DFT results

Crystal  Symmetry  Case  Functional  Remark  Result  measured
zinc monoxide (ZnO)  F-43m  -  r2SCANh  -  computed band-gap energy 2.03 eV  band gap 3.27 eV (zinc blende)
Zn₃InAlO₆  R3m  -3% (0001) biaxial strain, out-of-plane dimension fixed  PET-OMAD-S (machine-learned potential)  -  E_strained − E_unstrained 25.08 meV atom⁻¹; mean in-plane stress (negative in compression) -12.51 GPa  -
Pb2Ti4O9F2  C2/m  +3.38% shear strain between [010] and [100]  optB88-vdW  -  computed band-gap energy 2.33 eV  unstrained Pb2Ti4O9F2 (C2/m): optical gap 3.0 eV (at an unstated temperature, by diffuse reflectance spectroscopy)
ZrHf₂TiSe₈  C222  -  MACE-MPA-0 (machine-learned potential)  without LO-TO splitting  highest optical phonon frequency at Γ 202 1/cm  -
6H-zinc(II) sulfide  P6₃mc  initialized in form 2 of P63mc  DFT-r2SCAN  doubtful: it includes the strain energy of another functional's geometry  energy difference ΔE with respect to the wurtzite phase -1.47 meV atom⁻¹  -
K₂AuAs  Cmcm  -  DFT-PBEsol  doubtful  static dielectric constant κ 13.2  -
AlB₅N₆  Amm2  -  GFN1-xTB (tight binding)  doubtful: it relaxed to a cell whose proportions differ from the given one's by over 8%  volume 11.0 Å3/atom  -
strontium titanium oxide (SrTiO₃)  P4mm  +1.6% (001) biaxial strain, out-of-plane dimension fixed  rigid-ion Morse (force field)  doubtful  lowest zone-center optical phonon frequency (negative if imaginary) 156.1 1/cm  -
Nb₂WCN₂  I4mm  -  SevenNet-l3i5 (machine-learned potential)  -  volume 10.9 Å3/atom  -
BaCuSeF  P4/nmm  -  PET-MAD-S 1.6 (machine-learned potential)  without LO-TO splitting  highest optical phonon frequency at Γ 270 1/cm  -
ZrO2  P42/nmc  +1.2% uniaxial strain along [110]  DFT-PBEsol  -  electron band mass 0.75 mₑ  -
alpha-tungstic oxide  P4/ncc  +1.5% strain applied along the [110] axis  CHGNet 0.3.0 (machine-learned potential)  doubtful  E_strained − E_unstrained 4.513 meV atom⁻¹; axial stress under uniaxial loading (tensile positive) 6.810 GPa  -